Task: estimate the BEEF-vdW result for trigonal BaRuCoO₆ (space group P3̄1m, #162).
Answer: theoretical band gap 0.00 eV

Task: estimate the HSE06 result for cubic Pd₆Mg₂B (space group Fm3̄m, #225).
Answer: theoretical band gap 0.00 eV

Q: What does HSE12s+SOC give for tetragonal HfW₂N (space group P4/nmm, #129) (on the lattice of HfTa2N)?
A: The theoretical band gap is 0.00 eV.

Q: What does HSE06 give for trigonal ScGe₂SbTe₅ (space group P3m1, #156) (-1% biaxial strain in the (0001) plane)?
A: The theoretical band gap is 0.66 eV.

Task: estimate the PBE0 result for TlCrO2Cl2 (space group Pmm2) (spins alternating (100) planes).
Answer: theoretical band gap 3.53 eV

Q: What does HSE06+D3 give for orthorhombic YSeCl (space group Pmmn, #59)?
A: The theoretical band gap is 3.27 eV.

Task: estimate the PBEsol result for trigonal NiAg₂CuAl₄ (space group P3m1, #156).
Answer: theoretical band gap 0.00 eV

Task: estimate the rev-vdW-DF2 result for hexagonal V₂MoSe₆ (space group P6̄m2, #187) (+1% uniaxial strain along [11-20]).
Answer: theoretical band gap 0.00 eV

Task: estimate the TASK result for rhombohedral Rb₃VSeTe₃ (space group R3m, #160) (on the lattice of Rb3NbSeTe3).
Answer: theoretical band gap 1.32 eV

Q: What does HSE06 give for monoclinic hexaindium heptasulfide (In₆S₇) (space group P2₁/m, #11)?
A: The theoretical band gap is 0.83 eV.
Experimentally, In6S7 (P21/m) has a band gap of 0.64 eV (single crystal, electrical conductivity and Hall coefficient against temperature).

Q: What does HSE06 give for Ta3Nb3W4Mo4 (space group Cmmm)?
A: The theoretical band gap is 0.00 eV.

Task: estimate the HSE06+D3 result for orthorhombic SeOH₂ (space group Pca2₁, #29) (at 4.5 GPa).
Answer: theoretical band gap 3.12 eV

Q: What does DD-r2SCANH give for tetragonal Na₂UF₈ (space group I4/mmm, #139) (+3.6% biaxial strain in the (001) plane, other dimensions held)?
A: The theoretical band gap is 8.44 eV.

Q: What does PBEsol0 give for triclinic MgZn₃Hg₂S₆ (space group P1, #1)?
A: The theoretical band gap is 3.01 eV.

Task: estimate the r²SCAN result for hexagonal Zr₃VSb₂As₂ (space group P6̄m2, #187).
Answer: theoretical band gap 0.00 eV

Task: estimate the r2SCAN+SOC result for orthorhombic Sc₂PbSb (space group Cmcm, #63).
Answer: theoretical band gap 0.00 eV

Task: estimate the HSEsol result for trigonal SrPbMgH₆ (space group P3m1, #156).
Answer: theoretical band gap 1.88 eV

Task: estimate the PBEsol result for Cu4Zn3 (space group Immm) (at 7.5 GPa).
Answer: theoretical band gap 0.00 eV

Q: What does PBEsol+D3(BJ) give for antifluorite dimagnesium carbide (+1% uniaxial strain along [111])?
A: The theoretical band gap is 0.67 eV.

Task: estimate the PBEsol result for tetragonal MnRh₂Ga (space group I4/mmm, #139) (on the lattice of VRh2Ga).
Answer: theoretical band gap 0.00 eV

Task: estimate the PBEsol+DMFT result for Co5Ni4 (space group I4/mmm).
Answer: theoretical band gap 0.00 eV

Task: estimate the LDA result for GaAlSb2 (space group P63mc).
Answer: theoretical band gap 0.00 eV

Q: What does evGW0@PBEsol give for monoclinic gold(III) chloride (AuCl₃) (space group P2₁/c, #14) (at 2 GPa) (remark: doubtful: the result may have an error that comes from the set-up or the analysis)?
A: The theoretical band gap is 2.79 eV.

Task: estimate the HISS result for tetragonal CoIn₆ (space group P4/mmm, #123) (+2% uniaxial strain along [100], other dimensions held).
Answer: theoretical band gap 0.00 eV